DFT results

Formula; Space group; Method; Volume [Å³/atom]; observed
KBiSn2O6; No. 225; MACE-MPA-0 (machine-learned potential); 13; -
ordered Zr0.5Ti0.5O2; No. 11; PBE; 11; -
OsSi; No. 221; LDA; 12; OsSi (P213): volume = 13.22 Å³/atom (diffraction)
BiVO4; No. 65; PBE; 13; BiVO4 (Pbcn): volume = 13.44 Å³/atom (diffraction)